DFT results

We ran DFT (PBEsol) on tetragonal Fe3RhTa4 (space group P4/mmm) and found that its N(E) within ~0.2 eV of EF is 0.902 states/eV per atom, its spin polarization ratio near the Fermi energy is 37.90 % and its largest local spin magnetic moment μ_spin is 1.340 μB. We ran r2SCAN meta-GGA on rhombohedral Pt3W (space group R-3m) and found that its bulk modulus K is 278 GPa. When rhombohedral HfSe6VZr (space group R3) (on the lattice of HfZrVS6) is calculated with PBEsol+DMFT, the largest lasting magnetic moment of any d shell in the paramagnetic regime is 1.193 μB, the largest instantaneous d-electron local moment is 2.069 μB and the mass enhancement factor is 1.958. We ran DD-RSH-CAM on C9H7P3 (space group P-1) (-1% biaxial strain in the (001) plane) and found that its calculated electronic band gap is 2.7 eV. We ran AM05 on hexagonal chromium titanium aluminium carbide (space group P63/mmc) (+3.38% shear strain between [11-20] and [0001]) and found that its N(E) within ~0.4 eV of EF is 0.688 states/eV per atom, its spin polarization ratio near the Fermi energy is 13.22 % and its largest local spin magnetic moment μ_spin is 0.707 μB. We ran PBEsol+DMFT on Ba2Fe2O7 (space group Fd-3m) (on the lattice of Ba2Ru2O7) and found that its largest lasting magnetic moment of any d shell in the paramagnetic regime is 3.229 μB and its largest instantaneous d-electron local moment is 3.464 μB. When monoclinic CH3BCl5NSi (space group P21/m) is calculated with DFT-LDA, the CBM effective mass is 2.34 m0. We ran PET-OMAD-S (machine-learned potential) on monoclinic CdPbSSe (space group P2/m) and found that its lowest zone-center optical phonon frequency (negative if imaginary) is -67.52 1/cm. When tetragonal MgMnSi (space group P4/nmm) is calculated with DFT (PBEsol), the formation energy from the elements is -0.3 eV atom⁻¹. We ran r2SCAN meta-GGA on cubic CaSe3Ti (space group Pm-3m) and found that its N(E) within ~0.2 eV of EF is 0.341 states/eV per atom. We ran PET-OMat-S (machine-learned potential) on Pd2F5 (space group C2/c) and found that its V/N is 14 Å^3/atom. We ran r2SCAN-L on YbCu2 (space group Fd-3m) (on the lattice of YbPt2) (remark: 4f moments left out) and found that its N(E) within ~0.2 eV of EF is 0.662 states/eV per atom and its largest local spin magnetic moment μ_spin is 0.014 μB. We ran N12 on trigonal CuF6LiNa (space group P-31m) and found that its magnetic moment is 0.2 Bohr magnetons per atom. When SiO2 (space group Ia-3d) (-0.75% biaxial strain in the (111) plane) is calculated with non-SCC DFTB (tight binding), the V/N is 16 Å^3/atom. In experiments on unstrained SiO2 (P3221), the volume is 12.54 Å³/atom (diffraction). We ran r2SCAN meta-GGA on monoclinic BaLaNiO6Sb (space group Cm) (at 8 GPa) and found that its calculated electronic band gap is 2.0 eV. We ran rVV10 on triclinic C16H4Cl4P4 (space group P-1) (at 1.5 GPa) and found that its ρ is 2.041 g/cc. When tetragonal Cd2GeS4 (space group I-42m) is calculated with TASK, the calculated electronic band gap is 3.4 eV. When ilmenite-type calcium metastannate (+0.75% shear strain between [0001] and [1-100]) is calculated with GLLB-SC (remark: doubtful), the hole effective mass (harmonic mean over directions) is 2.652 m0. We ran r2SCAN meta-GGA on La2CoAg (space group P4/mmm) and found that its V/N is 24 Å^3/atom. When tetragonal MgO3Sn2 (space group P4mm) is calculated with rev-vdW-DF2, the V/N is 18 Å^3/atom. We ran DFT (PBEsol) on trigonal HgMg5S4Se2 (space group P3m1) (-1.5% biaxial strain in the (11-20) plane) and found that its CBM effective mass is 0.20 m0. When triclinic C18H4Cl4As4S4 (space group P-1) (at 0.5 GPa) is calculated with r2SCAN+D3(BJ), the longest H bond length in the first coordination shell is 1.083 Å and the (V − V0)/V0 is -3.786 %. We ran DFT-LDA on tetragonal ordered Hf0.5Ti0.5O2 (space group P-421m) (remark: doubtful) and found that its CBM effective mass is 3.71 m0. When monoclinic C6ClI2N3O6 (space group C2) is calculated with HISS+SOC, the calculated electronic band gap is 3.4 eV. We ran PET-MAD-S 1.6 (machine-learned potential) on AuCu3Sn4 (space group C2/m) and found that its bulk modulus K is 84 GPa. When cubic AsCu3Se4 (space group P-43m) (-3% uniaxial strain along [001], other dimensions held) is calculated with HSE06 hybrid DFT, the calculated electronic band gap is 0.0 eV. Experimentally, unstrained AsCu3Se4 (I-42m) has a band gap of 0.88 eV (298 K). We ran HSE06+D3(BJ) on trigonal Mo3NbSe7Te (space group P3m1) and found that its calculated electronic band gap is 0.0 eV. When triclinic Ni5Rh4Ru2 (space group P-1) is calculated with DFT-LDA, the calculated electronic band gap is 0.0 eV. When cubic double perovskite Ba2O6UZn is calculated with HSE06 hybrid DFT, the calculated electronic band gap is 3.7 eV. When orthorhombic barium metaniobate (space group Pmma) (+1.6% biaxial strain in the (010) plane) is calculated with DFT (PBEsol), the strain energy per atom is 6.096 meV per atom and the average in-plane stress (tensile positive) is 4.665 GPa. When tetragonal FeGa2MnNi4 (space group P4/mmm) (+3% uniaxial strain along [001]) is calculated with AM05, the spin polarization ratio near the Fermi energy is -51.57 % and the largest local spin magnetic moment μ_spin is 3.277 μB. We ran DFT (PBEsol) on tetragonal Cu4P2Sc (space group P42/mnm) and found that its V/N is 13 Å^3/atom.